DFT results

ScLuC in R3m / r2SCAN+D4 / average surface energy γ_avg of the Wulff particle: 1.26 J/m² / flatness of the equilibrium crystal habit: 1.28 / crystal elongation from the Wulff construction: 1 / formation energy of a 5-nanometer particle: -0.320 eV/atom
Ag2ZrSe2O6F2 in Cmce, (001) surface plane / r2SCAN meta-GGA (remark: may be polar) / surface formation energy: 0.47 J/m²
MgTh10BaP12 in P63/mmc / r2SCAN meta-GGA / shear modulus of elasticity: 48 GPa / Young's modulus of elasticity: 125 GPa
MnSiAs2O6 in P-1 / r2SCAN+U / formation energy: -2.04 eV/atom
Sr24As28Te27 in Pm, neutral Sr vacancy / r2SCAN+rVV10 / vacancy-induced Δμ_tot: 0.00 Bohr magnetons
MoSc3O6 in Ia-3, neutral Mo vacancy / r2SCAN+U / vacancy-induced Δμ_tot: 0.00 Bohr magnetons
BaTaO3 in Pn-3 / r2SCAN meta-GGA (remark: the magnetic order is undecided) / max. atomic moment: 0.07 Bohr magnetons / volume magnetization μ0M: 0.05 T / unsigned degree of spin polarisation at EF: 99 %
InPtDy in P-62m / r2SCAN meta-GGA / atomic volume: 21.5 Å^3/atom; vs observed: volume 21.29 Å³/atom (diffraction)
Cu2MgSiSe3S in Pmn21, carriers: holes / HSE06 with spin-orbit coupling where it matters, at 300 K / HSE06 density-of-states hole mass mdh: 0.93 m_0
Mg2Ba8Li6NF23 in Imm2 / r2SCAN meta-GGA / shear modulus of elasticity: 45 GPa / Young's modulus of elasticity: 111 GPa
Cr15BiLaSr15O64 in P-4, compare: mixture / RPBE against the same mixture relaxed again / energy above the competing-phase mixture (RPBE): 40 meV atom⁻¹
GaTi6Ge5Sb4Te2 in Pmm2 / r2SCAN meta-GGA / atomic volume: 19.6 Å^3/atom
Ti3Bi4O12 in Cc, (711) surface plane / r2SCAN meta-GGA (remark: with the H2O split) / H2O adsorption energy (ΔE_ads) at a cationic metal or metalloid center: -1.79 eV / E_ads(H2O) − E_ads(NH3) on a metal or metalloid ion: -0.51 eV
Sn5Ni2 in I4/mmm / r2SCAN meta-GGA / K0: 82 GPa
Rh3Se8 in R-3, (10-11) surface, slab: large / r2SCAN meta-GGA / r²SCAN ΔE_ads(H): -0.49 eV / r²SCAN adsorption energy of OOH: 3.48 eV / r2SCAN adsorption energy of H relative to that of OOH: -3.97 eV
Ta2PtSe6 in Cc / r2SCAN+rVV10 / formation energy: -0.77 eV/atom
CoRuAlSi in P4mm / r2SCAN meta-GGA / formation energy: -0.63 eV/atom
Rh3KO6 in Cmcm, (001) surface plane / r2SCAN meta-GGA / E_vac − EF: 2.90 eV
TiGeTe in P4/nmm / r2SCAN meta-GGA / K0: 41 GPa
AlZn2SiPSe4 in C2221, (150) surface plane / r2SCAN meta-GGA / surface formation energy: 0.58 J/m²
SnSrO2 in Pmmn, (001) surface plane / r2SCAN meta-GGA (remark: on (001), next to Sn) / kinetic barrier to dissociative adsorption of H2 gas with the r2SCAN meta-GGA: 0.76 eV / H2 dissociated-state energy with the fragments next to each other (r2SCAN meta-GGA): 0.37 eV / r2SCAN saddle-point energy for H2 dissociation: 0.76 eV
Co2FeGa in Fm-3m / r2SCAN meta-GGA / formation energy: -0.25 eV/atom; vs observed: formation enthalpy -103.2 kJ/mol, or -0.2674 eV/atom (powder, 298 K, high-temperature direct synthesis calorimetry)
Al3RuCo2 in P-3m1 / r2SCAN meta-GGA / spin polarization of the current (negative for minority spin): 0.00 % / smallest principal value of the plasma frequency tensor: 4.78 eV / maximum directional plasma frequency ωp,max: 5.22 eV / ρλ figure of merit: 13.5 10⁻¹⁶ Ω m² / best-axis ρλ product: 12.9 10⁻¹⁶ Ω m² / worst-axis ρλ product: 14.7 10⁻¹⁶ Ω m²
Nb8Sn3SrO24 in P1 / HSE06 hybrid DFT / calculated bandgap energy: 2.78 eV